Computed values

PBEsol run on Hf3NbN4 [C2/m] finished: ΔHf = -1.81 eV per atom
PBE run on Al₂B₄P₅N [Cm] finished: ΔHf = -0.39 eV per atom
r2SCAN run on HfTiO4 [P2/c] finished: ΔHf = -3.53 eV per atom [observed: HfTiO4 (orthorhombic alpha-PbO2 type, disordered, Pbcn): formation enthalpy = -2034 kJ/mol (powder, 298 K, oxide-melt solution calorimetry with tabulated oxide enthalpies)]
LDA run on La₄PN₃ [Pm3̄m] (remark: doubtful: it includes the strain energy of another functional's geometry) finished: ΔHf = -1.31 eV per atom
PBEsol+D3 run on Cs₂SnI₆ (cesium tin(IV) iodide) [Fm3̄m] (remark: doubtful: it includes the strain energy of another functional's geometry) finished: ΔHf = -1.46 eV per atom
PBE run on Na₂CO₃ (sodium carbonate) [C2/m] (remark: doubtful: it includes the strain energy of another functional's geometry) finished: ΔHf = -1.74 eV per atom [observed: formation enthalpy = -1131 kJ/mol (298 K)]
PET-OMat-S (machine-learned potential) run on WMoS4 [Pm] (remark: doubtful: it includes the strain energy of another functional's geometry) finished: ΔHf = -0.83 eV per atom
LDA run on scheelite-type PbWO4 [I41/a] (remark: doubtful: it includes the strain energy of another functional's geometry) finished: ΔHf = -2.20 eV per atom [observed: formation enthalpy = -1122 kJ/mol (298 K)]
PET-OMat-S (machine-learned potential) run on KMgBi [P4/nmm] finished: ΔHf = -0.46 eV per atom
LDA run on PtNiGeSi [P4mm] (remark: doubtful: it includes the strain energy of another functional's geometry) finished: ΔHf = -0.40 eV per atom
PET-OMat-S (machine-learned potential) run on PdNiGeSi [P21/m] finished: ΔHf = -0.42 eV per atom
r2SCAN run on beta-lutetium pyrosilicate (remark: doubtful: it includes the strain energy of another functional's geometry) finished: ΔHf = -3.52 eV per atom
PBE+D3 run on ordered Sn₀.₅Ge₀.₅O₂ [I4₁md] (remark: doubtful: it includes the strain energy of another functional's geometry) finished: ΔHf = -1.50 eV per atom
r2SCAN run on ordered Ga₀.₅Al₀.₅Sb [Cm] (remark: doubtful: it includes the strain energy of another functional's geometry) finished: ΔHf = -0.24 eV per atom
PBE+D3(BJ) run on HfTiBr₆Cl₂ [P2] finished: ΔHf = -1.60 eV per atom
r2SCAN+rVV10 run on B₂CSe [R3m], atomically thin sheet, 1 ML (remark: doubtful: it includes the strain energy of another functional's geometry) finished: ΔHf = 0.24 eV per atom